Simulation summary

PET-OMat-S (machine-learned potential) gives CaMgAgN (calcium magnesium silver nitride) in F-43m, no. 216 a minimum optical phonon frequency ω_min at the Γ point (imaginary modes negative) of -191.0 cm-1.
GGA-PBE gives Br1 O2 V1 in P4/mmm, no. 123 a heat of formation of -1.6 eV atom⁻¹.
WC predicts that triiron tetraoxide in Fd-3m, no. 227 (at a pressure of 8 GPa) has a net magnetic moment μ of 0.6 μB/atom. In the lab, Fe3O4 (Fd-3m) at ambient pressure shows a saturation moment per atom of 0.6 μB (0 K).
PET-OMAD-S (machine-learned potential) predicts that In4Al2As5Sb in Cm (+2% biaxial strain in the (100) plane, other dimensions held) has a strain energy of 8.514 meV/atom and a mean in-plane stress σ∥ (positive = tensile) of 2.385 GPa.
HSE06@PBE predicts that spinel dimagnesium silicate has a theoretical bandgap energy of 6.9 eV. Measurements on Mg2SiO4 (forsterite, Pnma) find an optical gap of 7.5 eV (single crystal, onset of absorption, possibly excitonic, band gap may be higher, optical transmission).
GGA-PBE predicts that tungsten(IV) telluride in R3m, no. 160 has a theoretical bandgap energy of 0.9 eV. Experiment gives WTe2 (Pmn21) a band gap of 0.07 eV (nanostructure, 1 layer, micro-focus laser ARPES at 30-40 K).
GGA-PBEsol predicts that a sheet of GaTe (-1% biaxial strain in its plane) has an average electron effective mass of 0.27 m_0.
PET-OMAD-S (machine-learned potential) predicts that MgW2 intermetallic in Fd-3m, no. 227 has a G_Hill of 84.59 GPa, an isotropic Young's modulus in the Voigt–Reuss–Hill (VRH) scheme of 219.0 GPa, an elastic stiffness constant C11 of 266.1 GPa, an elastic stiffness constant C12 of 132.9 GPa, an elastic stiffness constant C44 of 99.31 GPa and an isotropic Poisson ratio (VRH) of 0.294.
RPBE predicts that tantalum(IV) carbide in F-43m, no. 216 has a density of states within about 0.2 eV of the Fermi energy of 0.366 states/eV per atom and a ⟨vF⟩ of 6.822 10⁵ m/s.
PET-OMat-S (machine-learned potential) gives ZrGe3O8 in C222 (-1% biaxial strain in the (100) plane) a V/N of 12 Å3/atom.
PET-OMAD-S+D3(BJ) (machine-learned potential) gives InGaAl2N4 (indium gallium aluminum nitride) in P-6m2, no. 187 (at a pressure of 2 GPa) a V/N of 11 Å3/atom.
AM05 predicts that F1 Hf1 N1 in F-43m, no. 216 (remark: doubtful) has a hole conductivity effective mass (directional harmonic mean) of 1.274 m_0.
SevenNet-l3i5 (machine-learned potential) gives HfZr2VN4 (hafnium zirconium vanadium nitride) in Pmm2, no. 25 a minimum optical phonon frequency ω_min at the Γ point (imaginary modes negative) of 104.2 cm-1.
Stillinger-Weber (force field) gives Hg6SeS2Te3 in P31m (-0.75% biaxial strain in the (10-10) plane) a strain energy of 0.721 meV/atom and a mean in-plane stress σ∥ (positive = tensile) of -0.527 GPa.
GGA-PBE predicts that Cu1 Ga1 S1 Se1 in Pmm2, no. 25 ((001)-plane biaxial strain: -2%) has a lattice parameter a of 3.780 Å, a b-axis lattice constant of 3.835 Å, a c of 5.708 Å, a mass density of 4.903 g/cm^3, a mean nearest-neighbour distance of 2.342 Å and a minimum first-shell coordination distance d_min of S of 2.285 Å.
GGA-PBEsol gives Sc3InN4 in C2/m (-0.5% biaxial strain in the (001) plane) a V/N of 11 Å3/atom.